First-principles data

hexagonal LaPdSi in #187 (uniaxially strained by +1.2% along [1-100]) was studied in r2SCAN meta-GGA, where its mean transverse strain equals -0.472 %. Within HSE06 hybrid DFT, wolframite-type NiMoO$_{4}$ (remark: not the ground state; without LO-TO splitting) is found to have a highest zone-center phonon frequency of 898 cm⁻¹. In experiments on NiMoO4 (P2/c), the highest zone-centre phonon is 852 cm⁻¹ (polycrystal, 295 K, Raman spectroscopy).